DFT results

formula & symmetry & case & experiment & method & remark & result \\
\hline
SnAs2O6F2 & P-3m1 & - & - & r²SCAN+D3(BJ) & doubtful: two programs disagree under rVV10 & calculated smallest direct gap 3.009 eV \\
YSc$_3$Al$_4$Sn$_4$ & Cm, monoclinic & - & - & DFT-LDA & doubtful: it includes the strain energy of another functional's geometry & energy of formation -0.5 eV/atom \\
Nb$_3$W$_2$Mo & P2/m, monoclinic & under uniaxial strain of +2.25% in the [001] direction & - & DFT (r2SCAN) & - & longest distance from W to its first shell of neighbours 3.310 Å; mean transverse strain -0.799 % \\
orthorhombic mercury monoxide & - & (001)-plane biaxial strain: -2% & unstrained HgO (Pnma): band gap = 1.9 eV (powder) & rVV10 & - & calculated band gap 1.0 eV \\
antifluorite Be$_2$Si & - & - & - & vdW-DF2 & without LO-TO splitting & top optical phonon 397 cm-1 \\
BeMg$_3$SeTe$_3$ & P3m1, trigonal & - & - & DFT (r2SCAN) & - & volume 29 Å³/atom \\
AgRbK$_2$OI$_2$ & I4mm, tetragonal & - & - & DFT-LDA & - & volume 31 Å³/atom \\
zinc-blende BP & F-43m & - & formation enthalpy = -27.6 kcal/mol (cubic, 298 K) & DFT (PBEsol) & - & energy of formation -0.4 eV/atom \\
Mg$_4$AlSn & P4/mmm, tetragonal & - & - & DFT (PBEsol) & - & elastic constant C33 66.60 GPa; elastic constant C44 28.85 GPa; Drude plasma energy (mean over directions) 4.391 eV; Drude plasma energy (in the basal plane) 4.510 eV; Drude plasma energy (along c) 4.143 eV; resistivity times mean free path, ρλ (mean over directions) 19.30 10⁻¹⁶ Ω m² \\
Nb$_2$CdCl$_6$ & C2/m, monoclinic & - & - & vdW-DF-cx & - & calculated band gap 0.0 eV \\
Cd2Mg2SSe3 & P3m1 & - & - & MACE-MPA-0 (machine-learned potential) & - & bulk modulus 44 GPa \\
FrGaO$_2$ & I$\bar{4}$2d, tetragonal & (001) biaxial strain, ε$_∥$ = -3.6%, ε$_⊥$ = 0 & - & HSE06+BSE & - & refractive index at 589 nm with excitons 2.016 \\
Hf3C2N & P-3m1 & +3.6% shear strain between [0001] and [1-100] & - & DFT (r2SCAN) & - & lowest optical phonon at the zone centre (negative if imaginary) 98.84 cm⁻¹ \\
Li$_2$BaCaAs$_2$ & P$\bar{3}$m1, trigonal & - & - & DFT (PBEsol) & - & elastic constant C13 25.11 GPa; elastic constant C33 67.36 GPa; elastic constant C44 35.17 GPa; Poisson's ratio (Hill average) 0.197; longitudinal speed of sound in a polycrystal 4.610 km/s; transverse speed of sound in a polycrystal 2.833 km/s \\
Pd$_4$Ni & Immm, orthorhombic & - & - & DFT (r2SCAN) & - & net moment 0.5 μB/atom \\
MgSb2 & I4122 & - & - & DFT (r2SCAN) & - & volume 31 Å³/atom \\
MgY2Sc & P4/mmm & - & - & MS-B86bl & - & density of states within about 0.2 eV of the Fermi level 1.585 states/eV per atom; mean Fermi velocity 1.683 10⁵ m/s \\
iridium tribromide & C2/m, monoclinic & - & - & rVV10 & - & lowest optical phonon at the zone centre (negative if imaginary) 74.02 cm⁻¹ \\
K2NaLiZn2Se4 & C222 & - & - & DFT (r2SCAN) & - & static permittivity 12 \\
Cs2TlInF6 & Fm-3m & - & - & hybrid DFT (HSE06) & - & lattice constant a 9.554 Å; density 5.324 g/cm³; mean distance to the nearest neighbour 2.409 Å \\
BaLa2HfO6 & R3 & on the lattice of SrLa2HfO6 & - & rMGGAC & - & calculated smallest direct gap 5.076 eV \\
palmierite-type Ba$_3$Nb$_2$O$_8$ & - & (0001) biaxial strain, ε$_∥$ = -2.4%, ε$_⊥$ = 0 & - & SevenNet-l3i5 (machine-learned potential) & - & energy relative to the unstrained cell 8.587 meV/atom; mean in-plane stress, positive in tension -3.305 GPa \\
LuAlSi & Cmcm, orthorhombic & - & - & HISS & - & calculated band gap 0.0 eV \\
AgHg2ScSe3S & Cm & - & - & DFT (r2SCAN) & doubtful & hole mass (harmonic mean over directions) 0.682 m_e \\
SrLa$_2$PbO$_6$ & R$\bar{3}$, rhombohedral & lattice parameters set to SrLa$_2$SnO$_6$ values & - & DFT (r2SCAN) & without LO-TO splitting & top optical phonon 612 cm-1 \\
KLaSi$_2$O$_6$ & Fm$\bar{3}$m, cubic & - & - & MACE-MPA-0 (machine-learned potential) & - & shear modulus (Hill average) 144.2 GPa; Young's modulus (Hill average) 353.9 GPa; Poisson's ratio (Hill average) 0.227; longitudinal speed of sound in a polycrystal 8.644 km/s; transverse speed of sound in a polycrystal 5.138 km/s; elastic Debye temperature 785.3 K \\
HfZr$_2$N & C2, monoclinic & - & - & DFT (r2SCAN) & - & lowest optical phonon at the zone centre (negative if imaginary) 89.85 cm⁻¹ \\
BaRuNiO6 & P312 & - & - & DFT (PBEsol) & - & lowest optical phonon at the zone centre (negative if imaginary) 88.09 cm⁻¹ \\
MgZn$_3$Se$_2$Te$_2$ & Pm, monoclinic & lattice parameters set to CdZn$_3$Se$_2$Te$_2$ values & - & DFT (r2SCAN) & - & lowest optical phonon at the zone centre (negative if imaginary) 46.69 cm⁻¹ \\
K2Ba2BiSb & P-4m2 & -1.5% biaxial strain in the (100) plane & - & CHGNet 0.3.0+D3(BJ) (machine-learned potential) & - & energy relative to the unstrained cell 0.813 meV/atom; mean in-plane stress, positive in tension -0.221 GPa \\
WIr$_4$Al$_5$ & P4/mmm, tetragonal & - & - & HSEsol & - & density of states within about 0.2 eV of the Fermi level 0.239 states/eV per atom \\
Y$_6$MoO$_{12}$ & R$\bar{3}$, rhombohedral & shear strain of +1.5% between the [11$\bar{2}$0] and [1$\bar{1}$00] directions & - & DFT (r2SCAN) & without LO-TO splitting & top optical phonon 761 cm-1 \\